First-principles data

K2AgFeF6 (Fm-3m) / GGA-PBE (remark: not the ground state) / net magnetic moment 0.50 μB/atom
ordered Sn$_{0.125}$Si$_{0.375}$Ge$_{0.5}$ (#8) / PET-OMat-S (machine-learned potential) / volume 23.8 Å³/atom
Sc$_{2}$GaAlO$_{6}$ (#146) / MACE-MPA-0 (machine-learned potential) / formation energy -3.09 eV/atom
PbTi$_{2}$SnO$_{6}$ (#123), P = 9 GPa / GGA-PBE / calculated band gap 1.11 eV
GaBN$_{2}$ (#189), P = 0.5 GPa / r²SCAN+rVV10 / volume 11.1 Å³/atom
NiAs-type nickel sulphide / DFT-LDA (remark: without LO-TO splitting) / highest zone-center phonon frequency 311 cm-1; vs experiment: NiS (R3m): highest zone-centre phonon 370 cm⁻¹ (Raman)
CrZrCN (R3m), -1.5% biaxial strain in the (0001) plane, other dimensions held / r²SCAN+rVV10 (remark: not the ground state) / net magnetic moment 0.67 μB/atom
HfZrS$_{3}$Se (#156) / GW (G0W0 from PBE) / calculated smallest direct gap 1.980 eV
CdIn2Se2Te2 (C2) / WC / hole mass (harmonic mean over directions) 0.174 m_e
TiSi$_{6}$C$_{7}$ (#160), uniaxially strained by +1.5% along [0001] / GGA-PBEsol / hole mass (harmonic mean over directions) 0.800 m_e / energy relative to the unstrained cell 3.453 meV/atom / uniaxial stress, positive in tension 6.945 GPa
V (Im-3m), +1% biaxial strain in the (110) plane / r²SCAN / density of states within about 0.2 eV of the Fermi level 1.671 states/eV per atom / mean Fermi velocity 4.091 10⁵ m/s / energy relative to the unstrained cell 1.155 meV/atom / mean in-plane stress, positive in tension 1.354 GPa
strontium aluminum tantalate (Sr$_{2}$AlTaO$_{6}$) (#12) / HSE06@PBE / calculated band gap 5.52 eV
face-centered cubic gold / LAK / mean Fermi velocity 14.31 10⁵ m/s / shear modulus (Hill average) 12.14 GPa / Young's modulus (Hill average) 35.00 GPa / elastic constant C11 110.3 GPa / elastic constant C12 95.23 GPa / elastic constant C44 16.66 GPa; vs experiment: shear modulus 28 GPa (fcc, 293 K), Young's modulus 79 GPa (annealed), C11 192.44 GPa (single crystal, 296.5 K), C12 157 GPa (single crystal, 298 K, adiabatic), C44 42 GPa (fcc)
perovskite barium zirconium trisulfide, (100) in-plane biaxial strain of +3%, no out-of-plane cell relaxation / DFT-LDA / calculated smallest direct gap 0.661 eV; vs experiment: unstrained BaZrS3 (distorted perovskite, Pnma): band gap 1.7 eV (powder, photoluminescence and diffuse reflectance)
PbSbO$_{3}$ (#225) / rSCAN (remark: doubtful: it includes the strain energy of another functional's geometry) / formation energy -1.34 eV/atom
TlLiTi$_{4}$O$_{8}$ (#216) / GGA-PBE / density 5.092 g/cm³ / mean distance to the nearest neighbour 2.067 Å / lattice constant a 8.846 Å / mean distance from the Tl site to its 4 nearest neighbours 2.303 Å